First-principles data

GGA-PBEsol predicts that trigonal intermetallic YPd₂AgGa₂ [P3̄m1] has a bulk modulus of 113 GPa.
GGA-PBEsol predicts that orthorhombic Mg₂CdTi₃Ru₃Ir₃ [Imm2] has a bulk modulus of 206 GPa.
GGA-PBEsol predicts that monoclinic KGeF₃ [P2₁/m] has a bulk modulus of 14 GPa.
SevenNet-0 (machine-learned potential) predicts that YMnCo4 [F-43m] has a bulk modulus of 111 GPa.
PET-OMat-S (machine-learned potential) predicts that tetragonal intermetallic Pd₂AgAl [P4/mmm] has a bulk modulus of 127 GPa.
PET-OMAD-S (machine-learned potential) gives ZrS2 [C2/m] a bulk modulus of 53 GPa. As measured, ZrS2 (P-3m1) has a bulk modulus of 32.7 GPa (powder, synchrotron XRD without pressure medium).
GGA-PBEsol gives trigonal intermetallic Rh₂CoAl₃ [P3̄m1] a bulk modulus of 205 GPa.
PET-MAD-S 1.6 (machine-learned potential) predicts that TiAl3-type TaPt₃ has a bulk modulus of 222 GPa.
GGA-PBEsol predicts that YSc3C2Te2 [P3m1] has a bulk modulus of 104 GPa.
HSE12s predicts that cubic CuPdP (copper palladium phosphide) [F4̄3m] has a bulk modulus of 140 GPa.
HSE gives Mg2NbZn3 [P4/mmm] a bulk modulus of 74 GPa.
SG4 predicts that tetragonal In₂AlP₂As [I4̄m2] has a bulk modulus of 70 GPa.
GGA-PBEsol gives CaSnTeO6 [P312] a bulk modulus of 101 GPa.
PET-MAD-S 1.6 (machine-learned potential) predicts that hexagonal HfNb₂N₃ (hafnium niobium nitride) [P6̄m2] has a bulk modulus of 247 GPa.
GGA-PBEsol gives Mo4W3Al [Pmmm] a bulk modulus of 266 GPa.
GGA-PBEsol gives rhombohedral SrZnC₂O₆ [R3̄] a bulk modulus of 94 GPa.
GGA-PBEsol predicts that tetragonal Mg₄AsSe₂Cl [I4/mmm] has a bulk modulus of 55 GPa.
GGA-PBEsol predicts that cubic intermetallic Y₃LuAl₄ [Im3̄m] has a bulk modulus of 69 GPa.
MACE-MPA-0 (machine-learned potential) predicts that tetragonal Ca₃Ag₂Ge (calcium silver germanide) [P4/mmm] has a bulk modulus of 36 GPa.
PET-OMat-S (machine-learned potential) predicts that tetragonal intermetallic MoCuNi₂ [I4/mmm] has a bulk modulus of 204 GPa.
PET-OMAD-S+D3(BJ) (machine-learned potential) predicts that tetragonal ordered GaP₀.₂As₀.₈ [I4̄m2] has a bulk modulus of 73 GPa.
PET-OMat-S (machine-learned potential) gives NbPtGe [P21/m] a bulk modulus of 163 GPa.
SevenNet-l3i5 (machine-learned potential) predicts that SnIrF6 [R-3] has a bulk modulus of 13 GPa.
PET-OMAD-S (machine-learned potential) gives Cd3Sn2Se4Te [R3m] a bulk modulus of 56 GPa.
MACE-MPA-0 (machine-learned potential) predicts that Al3NP2 [Imm2] has a bulk modulus of 115 GPa.
PBEsol+U gives hexagonal BaMgOS [P6₃mc] a bulk modulus of 58 GPa.
PET-OMat-S (machine-learned potential) predicts that Zr3IrCuNiAl3 [P-6] has a bulk modulus of 131 GPa.
BEEF-vdW predicts that tetragonal intermetallic ZrPt₂Zn [P4/mmm] has a bulk modulus of 158 GPa.
PET-OMat-S (machine-learned potential) predicts that tetragonal intermetallic TaCu₂Al [P4/mmm] has a bulk modulus of 151 GPa.
SevenNet-0 (machine-learned potential) predicts that hexagonal intermetallic LaScGa₄ [P6/mmm] has a bulk modulus of 69 GPa.
GGA-PBEsol predicts that orthorhombic MnFeB₂ (manganese iron boride) [Imm2] has a bulk modulus of 291 GPa.
rVV10 gives triclinic Be₄Br₆ICl [P1] a bulk modulus of 12 GPa.